* monoclinic Ti-Ta-Ir compound Ti4TaIr (space group C2/m), (010) surface: RPBE RPBE adsorption energy of H -0.892 eV
* Sr3Al2O6 (space group R3): HSE calculated direct band gap 5.15 eV; vs observed: Sr3Al2O6 (Pa-3): band gap 6.3 eV
* monoclinic Sc3Te2Se (space group C2/m): r²SCAN+rVV10 cell volume per atom 23.4 Å³ per atom
* hexagonal tungsten disulfide (space group P63/mmc): HSE06+D3 cell volume per atom 16.8 Å³ per atom; vs observed: volume 17.68 Å³/atom (diffraction)
* orthorhombic PbGeS2 (space group Pmc21): QSGW with the vertex fundamental gap from vertex-corrected quasiparticle self-consistent GW 1.87 eV, minimum direct band gap from QSGW with vertex corrections 2.03 eV
* cubic lanthanum silicide (La4Si3) (space group I-43d): r²SCAN theoretical density 5.21 g cm⁻³, energy relative to competing phases -18 meV/atom, cohesive energy per atom 5.01 eV atom⁻¹, DOS at E_F 0.03 per eV per atom
* monoclinic indium selenide (In6Se7) (space group P21/m): r²SCAN+rVV10 E_f -0.65 eV atom⁻¹
* double perovskite Sr2ScTaO6 (space group P21/c): r²SCAN total magnetic moment per atom 0.00 μ_B/atom
* Pd8Si (space group I4/mmm): r²SCAN+rVV10 cell volume per atom 14.3 Å³ per atom
* rock-salt zirconium nitride: GGA-PBEsol shear modulus μ 159 GPa, elastic modulus (E) 400 GPa; vs observed: shear modulus 157 GPa (cubic rocksalt), Young's modulus 510 GPa (fcc)
* monoclinic Rb16Li7AuAl8H48 (space group C2/m): r²SCANh E_f -0.33 eV atom⁻¹
* monoclinic Tb-Ir-Pb compound Tb2Ir2Pb (space group C2/c), neutral missing terbium atom (VTb): r²SCAN (remark: 4f moments left out) net moment change per monovacancy (ΔM_vac) 0.00 Bohr magnetons